Computed values

At the DFT (r2SCAN) level, AuSiAs (space group R3m) shows a lattice constant a of 3.648 Å, a lattice constant c of 17.68 Å, a density of 7.334 g/cm³ and a mean distance to the nearest neighbour of 2.333 Å.
At the AM05 level, orthorhombic Ag2SbOF5 (space group Imm2) shows a volume of 20 Å³ per atom.
At the hybrid DFT (HSE06) level, rhombohedral RbGeP (space group R3m) shows a computed band gap of 1.2 eV.
According to DFT (LDA), rock-salt zirconium monocarbide has a density of states within about 0.2 eV of the Fermi level of 0.151 states/eV per atom and a mean Fermi velocity of 5.653 10⁵ m/s.
According to PBEsol+D3(BJ), Mg6SnO8 (space group Fm-3m) has an energy of formation of -2.7 eV per atom.
At the WC level, PtPd6Cu (space group Fm-3m) shows a density of states within about 0.2 eV of the Fermi level of 1.484 states/eV per atom.
According to rVV10, SnTiTe4 (space group P2/m) (at 1.5 GPa) has a lowest optical phonon at the zone centre (negative if imaginary) of 46.89 cm⁻¹.
At the hybrid DFT (HSE06) level, orthorhombic Rb4Br3I (space group Cmmm) shows an energy of formation of -1.9 eV per atom.
According to hybrid DFT (HSE06), Zr4PdHg (space group P4/mmm) has an energy of formation of -0.4 eV per atom.
At the DFT (r2SCAN) level, tetragonal Ra2AuInO4 (space group P4/mmm) (biaxially strained by +0.75% in the (110) plane) shows an energy relative to the unstrained cell of 1.249 meV/atom and a mean in-plane stress, positive in tension of 1.366 GPa.
At the DFT-PBEsol level, NaGdSe2 (space group R-3m) (-2.4% biaxial strain in the (0001) plane, other dimensions held) shows a net moment of 1.8 μB per atom.
At the DFT (LDA) level, MgPb4S4Se (space group C2/m) shows an energy of formation of -0.7 eV per atom.
At the revM11 level, monoclinic BaSr2NiO4 (space group C2/c) shows a largest spin moment on one atom of 1.532 μB.
According to r2SCAN+D3(BJ)-ATM, La3O4At (space group P4/mmm) has an energy of formation of -3.5 eV per atom.
At the DFT-PBEsol level, ZrVN2 (space group Pmma) shows a bulk modulus of 277 GPa.
At the DFT-PBEsol level, rhombohedral niobium metal (Nb) (space group R-3m) shows a resistivity from phonons at 300 K (in the basal plane) of 17.83 μΩ cm, a resistivity from phonons at 300 K (along c) of 17.49 μΩ cm, an electron-phonon coupling constant λ of 1.683 and an electrons' mean free path at 300 K of 2.556 nm. In the lab, Nb (Im-3m) shows a resistivity of 14 μΩ cm (single crystal, 300 K, dc four-lead) and an electron–phonon coupling constant of 0.9 (by McMillan's formula, from measured Tc and Debye temperature). In the lab, Nb (bcc, Im-3m) shows a resistivity of 15.2 μΩ cm (293 K).